Calculated properties

lanarkite-type Pb2MoO5 by r2SCAN => average volume per atom 17.5 Å³/atom [lab value: volume = 16.98 Å³/atom (diffraction)]
cadmium tin oxide (CdSnO2) (space group P21/m, No. 11) by vdW-DF-cx => computed VBM–CBM gap 0.53 eV
titanium sulfide (TiS) (space group R-3m, No. 166) by PBEsol => average volume per atom 14.6 Å³/atom [lab value: volume = 14.86 Å³/atom (diffraction)]
Li4Au3Cu3Ge2 (space group Cm) by PET-MAD-S 1.6 (machine-learned potential) (remark: without LO-TO splitting) => top zone-centre optical mode 297 cm⁻¹
Ge2SnTiO6 (space group P4/mmm, No. 123) by PBEsol => computed minimum direct energy gap 1.925 eV
TiSiO4 (space group C2/m, No. 12), +1.5% uniaxial strain along [010] by PBE => computed minimum direct energy gap 2.678 eV
ordered Hf0.5Ti0.5VSi2 (space group Pm, No. 6) by PET-OMat-S (machine-learned potential) => bulk modulus 155 GPa
molybdenum telluride (MoTe2), nanosheet by PBE => WF 4.46 eV
Cu2SbBi (space group P-6m2, No. 187) by PET-OMat-S (machine-learned potential) => C44 25.95 GPa, ν (Hill average) 0.365, polycrystalline longitudinal sound velocity 3.319 km/s, transverse wave speed c_T in a polycrystalline solid 1.530 km/s, Debye temperature Θ_D from the average sound velocity 186.7 K
magnesium zinc oxide (MgZn2O3) (space group P3m1, No. 156), +2.4% biaxial strain in the (0001) plane by HSE06@PBE => computed VBM–CBM gap 2.98 eV [lab value: MgZn2O3 (alloy, P63mc): band gap = 3.99 eV (film, optical transmission)]
nickel titanium vanadium oxide (Ni2TiVO6) (space group R3, No. 146) by PBE+U => lattice parameter along the a axis 5.067 Å, lattice parameter c 13.89 Å
ordered Hf0.5Ti0.5Si (space group Pmc21, No. 26), -1.5% biaxial strain in the (001) plane by CHGNet 0.3.0 (machine-learned potential) => E_strained − E_unstrained 2.798 meV per atom, average in-plane stress (tensile positive) -2.030 GPa
lithium copper chloride (LiCuCl2) (space group P3m1, No. 156) by PBE => static k value 6.2
ordered Hf0.5Ti0.5GeO4 (space group I-4m2, No. 119) by PBE => average volume per atom 11.5 Å³/atom
PdNi3Ge2Si2 (space group Pm, No. 6), +1% biaxial strain in the (001) plane by PBE => electronic DOS in a window of about ±0.2 eV centered on the Fermi energy 0.332 states/eV per atom, E_strained − E_unstrained 1.380 meV per atom, average in-plane stress (tensile positive) 1.747 GPa
LiH2N (space group Pccn, No. 56) by PBE+D3(BJ) => average volume per atom 7.1 Å³/atom [lab value: LiH2N (I-4): volume = 8.15 Å³/atom (diffraction)]
ordered Ga1.5Al1.5AsN2 (space group Cm, No. 8) by PET-OMat-S (machine-learned potential) => average volume per atom 14.3 Å³/atom
aluminum tantalum oxide (AlTaO4) (space group I-4m2, No. 119) by PBE0 => computed VBM–CBM gap 4.48 eV
niobium tungsten selenide (NbWSe4) (space group Cm, No. 8) by LDA => electronic DOS in a window of about ±0.2 eV centered on the Fermi energy 0.519 states/eV per atom
cubic SrTiO3 (space group Pm-3m, No. 221), +0.5% biaxial strain in the (001) plane by r2SCAN => computed minimum direct energy gap 2.709 eV [lab value: unstrained SrTiO3 (cubic perovskite, Pm-3m): smallest direct gap = 3.75 eV]
copper indium iodide (CuInI4) (space group R-3m, No. 166), +1.5% biaxial strain in the (0001) plane by PBE+D3(BJ) => lattice parameter along the a axis 4.148 Å, lattice parameter c 77.46 Å, volumetric mass density 5.922 g/cc, mean NN distance 2.946 Å, minimum first-shell distance around In 3.067 Å, longest In–neighbour distance in the first coordination sphere 3.070 Å
Sn2CO2, nanosheet, +6% biaxial strain in its plane by PBEsol (remark: doubtful) => E_strained − E_unstrained 51.12 meV per atom
full-Heusler TaFe2Al (space group Fm-3m) by MACE-MPA-0 (machine-learned potential) => bulk modulus 253 GPa
yttrium iron oxide (YFeO3) (space group R-3, No. 148) by PBE => volumetric mass density 5.568 g/cc, mean NN distance 2.047 Å, lattice parameter along the a axis 5.515 Å, lattice parameter c 13.09 Å, ⟨d_NN⟩ (Fe site, 6-fold coordination) 2.006 Å [lab value: YFeO3 (perovskite, Pnma): density = 5.667 g/cm³ (from unit-cell volume)]